First-principles data

Q: What does MS1 give for trigonal YHgO6I (P312)?
A: The volume is 14.0 Å³ per atom.

Q: What does MACE-MPA-0 (machine-learned potential) give for tetragonal YRuGa5 (P4/mmm)?
A: The volume is 18.9 Å³ per atom.

Task: estimate the DFT (LDA) result for CsTaO3 (R-3) (remark: doubtful: it relaxed to a cell whose proportions differ from the given one's by over 8%).
Answer: volume 16.7 Å³ per atom

Q: What does DFT-PBEsol give for orthorhombic Bi2Se2Te (Immm)?
A: The volume is 33.3 Å³ per atom.
In the lab, Bi2Se2Te (R-3m) shows a volume of 29.43 Å³/atom (diffraction).

Task: estimate the PET-MAD-S 1.6+D3(BJ) (machine-learned potential) result for orthorhombic Al3P2As (Imm2) (+1.5% isotropic strain within the (100) plane).
Answer: volume 21.4 Å³ per atom

Q: What does DFT-r2SCAN give for monoclinic MgCd2Se2Te (Cm)?
A: The volume is 30.0 Å³ per atom.

Task: estimate the DFT-r2SCAN result for monoclinic RbInSe (P2_1/m).
Answer: volume 33.9 Å³ per atom

Q: What does DFT-r2SCAN give for trigonal LaAl2Ge2 (P-3m1)?
A: The volume is 22.5 Å³ per atom.
Experimentally, LaAl2Ge2 (P-3m1) has a volume of 22.43 Å³/atom (diffraction).

Task: estimate the sX-LDA result for monoclinic ordered Ga0.75Al0.25P0.25Sb0.75 (Cm).
Answer: volume 25.7 Å³ per atom

Q: What does DFT-PBEsol give for MgGeSbAsO8 (Cm)?
A: The volume is 11.9 Å³ per atom.

Task: estimate the DFT-r2SCAN result for orthorhombic Cu2GeS2Te (Imm2) ([010] axis strained uniaxially by -1%).
Answer: volume 20.8 Å³ per atom

Q: What does DFT-r2SCAN give for tetragonal CaPdRhP2 (I-4m2)?
A: The volume is 16.0 Å³ per atom.